DFT results

formula	symmetry	system	theory	remark	result	experimental value
Zn₃Te₂Se	#44	temperature: 300	GGA-PBEsol	-	lattice thermal conductivity in its best direction at 300 K by the Boltzmann equation in PBEsol 11.29 W/(m K); mean lattice thermal conductivity with one isotope of each element at 300 K by the Boltzmann equation in PBEsol 11.28 W/(m K); share of the heat-carrying phonons' scattering that is by four-phonon collisions at 300 K by the Boltzmann equation in PBEsol 15.7 %; free path beyond which half of the heat is carried at 300 K by the Boltzmann equation in PBEsol 162.2 nm; lattice thermal conductivity along a at 300 K by the Boltzmann equation in PBEsol 11.29 W/(m K); lattice thermal conductivity along b at 300 K by the Boltzmann equation in PBEsol 10.69 W/(m K)	-
xenotime TmPO₄	-	-	r²SCAN+rVV10	-	bulk modulus 171 GPa	bulk modulus = 144 GPa (zircon, 300 K, high-pressure XRD)
Ca₃Al₂O₆	#148	-	HSE06 hybrid DFT	-	calculated least direct gap 5.25 eV	-
BaAu₂GeSe₄	#20	-	r²SCAN+rVV10	-	bulk modulus 35 GPa	-
CaSn(BO3)2	R-3	-	HSE06 hybrid DFT	-	lattice thermal conductivity in its best direction at 300 K by the Boltzmann equation in HSE06 12.66 W/(m K)	-
KNb4O5F	P4/mmm	-	r2SCAN meta-GGA	-	volume 13.2 Å³/atom	volume = 13.15 Å³/atom (diffraction)
PrPd₂O₄	#88	-	GGA-PBEsol	4f moments left out; the magnetic order is undecided	net magnetic moment 0.04 μB/atom	-
Nb₂InB	#194	wavelength: 633, thickness: 10	r2SCAN meta-GGA	-	least plasma energy over polarisations 2.97 eV; ratio of the second-greatest to the greatest of the three principal plasma energies 1; reflectance at 633 nm 46 %; plasmonic quality −ε1/ε2 at 633 nm 0.00; lightness L* 73; redness a* 2	-
Cd₂SbBr	#122	-	AMSET without the carriers' screening of phonons (r²SCAN's bands fitted to HSE06's, with spin-orbit coupling)	-	Seebeck coefficient with 10¹⁹ electrons per cm³ at 900 K by AMSET -188 μV/K; rate at which polar phonons scatter electrons in the pure crystal at 900 K 184.3 per ps; share of polar phonons in the pure crystal's scattering of electrons at 900 K 96 %; conductivity with 10¹⁹ electrons per cm³ at 900 K by AMSET 87 S/cm	-
Ti5Si2C3	R-3m	-	r2SCAN meta-GGA	-	resistivity at 300 K of a square wire 8 nm wide in r2SCAN, with any correction for spin-orbit coupling 27.3 μΩ cm; Drude lifetime of the electrons at 300 K in r2SCAN, with any correction for spin-orbit coupling 16.3 fs; phonon-limited resistivity at 77 K by Ziman's formula in r2SCAN, with any correction for spin-orbit coupling 2.08 μΩ cm; plasma energy in r2SCAN, with any correction for spin-orbit coupling 4.04 eV; rise of the phonon-limited resistivity with temperature at 300 K in r2SCAN, with any correction for spin-orbit coupling 0.412 % per K; ratio of the highest to the lowest resistivity by direction 3.20	-
Sn₄SbTe₃	#139	(101) facet	r²SCAN+rVV10	-	work function 4.51 eV	-
ScGe₂	#63	(151) facet	DFT-LDA	-	work function 3.86 eV	-
BiBO₃	#14	(100) facet	r2SCAN meta-GGA	-	ionization energy 5.95 eV	-
Pr₅Co₁₉B₆	#191	-	r2SCAN meta-GGA	-	volume 12.6 Å³/atom	volume = 12.56 Å³/atom (diffraction)
Sc₃SbTe₂	#164	-	phonons alone in r²SCAN, at 300 K	-	mean free path of electrons at 300 K in r2SCAN 3.6 nm	-
MoOs₃	#194	(0001) facet	r2SCAN meta-GGA	-	work function 4.91 eV	-
RbIn₂Sn₂	#139	-	r²SCAN+rVV10	-	density 5.76 g/cm³; energy above competing phases -3 meV/atom; cohesive energy 2.83 eV/atom; states at Fermi level 0.21 per eV per atom	-
high-pressure orthorhombic FeP₄	-	-	r²SCAN with spin-orbit coupling	-	spin splitting at the valence edge in r2SCAN 25 meV; spin splitting at the conduction edge in r2SCAN 21 meV; valley splitting of the valence edge in r2SCAN 25 meV	-
CsSmGeSe₄	#19	-	r²SCAN+rVV10	-	volume 31.0 Å³/atom	volume = 31.04 Å³/atom (298 K, diffraction)
Ba₃TiNb₄O₁₅	#7	-	r2SCAN meta-GGA	-	bulk modulus 125 GPa	-
y-Y₂Si₂O₇	-	(001) facet	r2SCAN meta-GGA	-	ionization energy 7.52 eV	-
SmSbO₄	#2	-	r²SCANh, of the electrons alone, at long wavelengths	-	birefringence 0.054; refractive index 1.974	-
Ba₃SbBO₃	#194	temperature: 900, bands: hse06, carriers: holes, doping: 19	r²SCAN's bands fitted to HSE06's (without spin-orbit coupling)	-	band gap of the bands used, in HSE06 2.35 eV	-
K₃HfS₃	#12	-	r²SCAN+rVV10	-	bulk modulus 25 GPa	-